Computed values

Calculations on Nb$_2$ZrMoO$_8$ (#25) (-1.5% uniaxial strain along [010]) with revPBE yield a density of states within about 0.4 eV of the Fermi level of 0.837 states/eV per atom.
With GGA-PBEsol, we obtain for ordered PbSe$_{0.5}$Te$_{0.5}$ (#160) (on the lattice of Hg2SeTe) a lowest optical phonon at the zone centre (negative if imaginary) of 42.55 cm⁻¹.
Experimentally, MgPr4Co (F-43m) has a = 13.995 Å (X-ray diffraction). With GGA-PBE, we obtain for MgPr$_4$Co (#216) a lattice constant a of 14.09 Å.
Calculations on GeBi2Sb2Te7 (P-3m1) with HSE06@PBE (remark: doubtful: the step to a band edge, which was taken from another method's bands, may not hold here) yield a calculated band gap of 0.4 eV.